Relaxed structures from a DFT study of Mn on Zr's site in ZrO2 (P42/nmc)

They can include metastable forms and reference structures, such as a clean host or a free molecule. Learned potentials proposed many of the starting structures, and made any amorphous part.

A periodic cell (MnO40Zr19, charge -1, atomic moments summing to 3.9 μB), relaxed in r2SCAN with forces of up to 0.13 eV/Å left:
60
Lattice="3.6008 7.2017 -5.2272 3.6008 7.2017 5.2272 7.2017 -3.6008 -5.2272" pbc="T T T"
O 9.915 2.746 -8.1
O 8.125 4.507 -7.555
Zr 10.055 4.497 -6.588
Zr 6.364 4.487 -6.503
O 6.303 6.322 -5.551
O 6.261 2.685 -5.497
O 9.948 2.712 -5.497
O 9.93 6.277 -5.49
O 13.475 9.918 -5.487
O 4.458 4.517 -4.961
O 8.117 8.087 -4.96
O 8.146 0.913 -4.933
O 8.061 4.485 -4.934
O 11.73 8.089 -4.932
Zr 8.158 -0.894 -3.914
Zr 4.496 2.739 -3.935
Zr 8.104 2.698 -3.892
Zr 4.507 6.331 -3.915
Zr 8.05 6.291 -3.913
Zr 11.65 6.304 -3.908
Zr 8.099 9.868 -3.916
Zr 11.705 9.9 -3.924
O 2.674 2.609 -2.955
O 6.276 5.972 -3.013
O 6.33 10.227 -3.012
O 6.356 -0.964 -2.874
O 9.921 2.644 -2.892
O 6.287 2.754 -2.893
O 9.854 6.361 -2.874
O 9.893 9.854 -2.873
O 4.553 0.886 -2.34
O 8.062 0.954 -2.31
O 4.412 4.416 -2.328
O 8.148 4.449 -2.312
O 4.661 8.092 -2.335
O 7.949 8.108 -2.337
O 11.685 8.095 -2.329
O 8.196 11.786 -2.329
Zr 2.705 0.899 -1.385
Zr 6.266 4.493 -1.362
Zr 9.755 8.103 -1.362
Zr 6.342 11.708 -1.361
Zr 6.311 0.893 -1.264
Zr 2.642 4.511 -1.275
Zr 9.898 4.506 -1.263
Mn 6.304 8.101 -0.92
O 6.277 6.315 -0.383
O 6.33 9.885 -0.382
O 2.705 2.677 -0.323
O 6.335 2.682 -0.259
O 9.881 6.323 -0.262
O 0.887 0.911 0.269
O 4.546 4.481 0.266
O 8.076 4.51 0.295
O 4.509 8.104 0.288
O 8.094 8.095 0.285
Zr 4.51 6.259 1.293
Zr 8.16 6.294 1.319
O 6.333 6.39 2.272
O 4.456 8.114 2.89
